First-principles data

According to r²SCAN, Sc₅C₃N (P6₃mc, no. 186) ([0001]–[1-100] shear strain: +4.5%) has a mean distance to the closest neighbouring atom of 2.138 Å, a shortest Sc–neighbor distance in the first coordination shell of 2.065 Å and a largest Sc–ligand distance in the first coordination shell of 2.313 Å.
According to HSE, LuDyO4 (Cm) has a maximum spin magnetic moment on a single atom of 4.925 μB.
At the BEEF-vdW level, alpha-Ta2C (P-3m1) (remark: without LO-TO splitting) shows an ω_max(Γ) of 644 cm^-1.
According to r²SCAN, ordered Mg₀.₂₅Cd₀.₂₅Zn₀.₅O (I-4m2, no. 119) (biaxially strained by +3% in the (001) plane, cell otherwise fixed) has a strain energy per atom of 18.93 meV/atom and an average in-plane normal stress (+ tensile, − compressive) of 8.853 GPa.
At the PET-MAD-S 1.6 (machine-learned potential) level, Sn₂Pb₃Se₂Te₃ (Imm2, no. 44) shows a lowest zone-center optical phonon frequency (negative if imaginary) of -86.20 cm^-1.
At the GGA-PBEsol level, barium germanate (BaGeO₃) (R-3, no. 148) (biaxially strained by +1% in the (11-20) plane, cell otherwise fixed) shows a static dielectric constant ε_0 of 16.3.
At the HSE level, CaLiIn5 (P4/mmm) shows a density of states within about 0.2 eV of the Fermi energy of 0.396 states/eV per atom.
According to revTPSS, Al₄N₃P (Cm, no. 8) has an electron band mass of 0.26 m0.
At the MS0 level, AgIrSr₂C (P4/mmm, no. 123) shows a density of states within about 0.2 eV of the Fermi energy of 0.351 states/eV per atom.
At the HSE level, CaSi3Ge (Fmm2) (remark: doubtful: it includes the strain energy of another functional's geometry) shows a formation enthalpy of 0.01 eV per atom.
At the rVV10 level, In4Se3S (R3m) (-1% uniaxial strain along [11-20]) shows a strain energy per atom of 0.486 meV/atom and an axial stress under uniaxial loading (tensile positive) of -0.528 GPa.
At the MACE-MPA-0+D3(BJ) (machine-learned potential) level, Hg₃CdZn₂O₆ (P1, no. 1) shows a formation enthalpy of -0.88 eV per atom.
According to r2SCAN+D3(BJ), NaO₂Cl (C2/c, no. 15) (uniaxial strain ε = +1% along [001]) has a strain energy per atom of 0.247 meV/atom and an axial stress under uniaxial loading (tensile positive) of 0.557 GPa.
According to GGA-PBEsol, AgScS₂ (C2, no. 5) has a theoretical band gap of 0.79 eV.
At the r²SCAN level, VPtO4 (I41md) (remark: not the ground state) shows a density ρ of 8.297 g cm⁻³, a mean distance to the closest neighbouring atom of 1.928 Å, an a of 6.368 Å, a unit-cell parameter c of 6.120 Å and a mean distance d_avg of the 6 nearest atoms from the V site of 1.929 Å.
At the r²SCAN level, chalcopyrite magnesium silicon nitride (I-42d, no. 122) shows a theoretical E_g (direct) of 4.274 eV. Experimentally, MgSiN2 (Pna21) has a smallest direct gap of 6.35 eV (film, optical transmittance).